First-principles data

We ran r2SCAN meta-GGA on the (001) surface plane of LaTiO3 (lanthanum titanium oxide) (C2/m) (17.5 Å film) and found that its γ_surf is 1.52 J/m^2.

When Mg2Pd3Sn3 (P63/mcm) is calculated with HSE06 hybrid DFT (remark: doubtful: it includes the strain energy of another functional's geometry), the enthalpy of formation is -0.59 eV/atom.

We ran rev-vdW-DF2 on a freestanding sheet of ordered GaSe0.5S0.5 (R3m) (1 layer) and found that its enthalpy of formation is -0.60 eV/atom.

When a (010) film of Ti2Nb2In (about 11 Å thick (on the ordered crystal's own axes)) is calculated with DFT (PBEsol), the lattice parameter a is 2.890 Å, the lattice parameter b is 13.95 Å, the average nearest-neighbor distance ⟨dNN⟩ is 2.699 Å and the thickness d from the bottommost to the topmost atom is 8.943 Å.

We ran B3PW91 on laitakarite (Bi4Se3) (remark: doubtful) and found that its calculated width of the largest electronic gap close to EF is 0.481 eV and its calculated electronic gap between occupied and empty levels is 0.481 eV.

When BaO2 (I4/mmm) is measured, the volume is 16.52 Å³/atom (diffraction). When tetragonal BaO2 (I4/mmm) is calculated with r²SCAN+D3(BJ), the atomic volume is 16.4 Å³/atom.

We ran HSE06 hybrid DFT on the (110) surface plane of Cs5F4Cl (C2/m) (8.1 Å film) and found that its average nearest-neighbor distance ⟨dNN⟩ is 2.805 Å, its vertical distance between the film's topmost and bottommost nuclei is 7.512 Å and its smallest interatomic separation is 2.658 Å.

When the (110) surface plane of Hf2Ti3CN4 (I4mm) (8.7 Å film) is calculated with r2SCAN meta-GGA, the work function Φ is 2.55 eV.

When a freestanding sheet of HfTeSe4 (P2/m) (3 layers) is calculated with HSE06+D3(BJ), the calculated bandgap is 1.34 eV.

When CaIrFeGe2 (calcium iridium iron germanide) (I-4m2) is calculated with PET-OMat-S (machine-learned potential), the C44 is 52.89 GPa, the ν (Hill average) is 0.293, the polycrystalline longitudinal elastic wave velocity vl is 4.591 km s⁻¹, the S-wave velocity of the polycrystalline material is 2.484 km s⁻¹ and the Debye temperature from elastic wave velocities is 317.4 K.

We ran r2SCAN meta-GGA on SrNbB4 (strontium niobium boride) (Cmmm) and found that its atomic volume is 11.2 Å³/atom.

When the (110) surface plane of intermetallic RuIr8 (I4/mmm) (5.7 Å film) is calculated with DFT (PBEsol), the γ_surf is 3.28 J/m^2.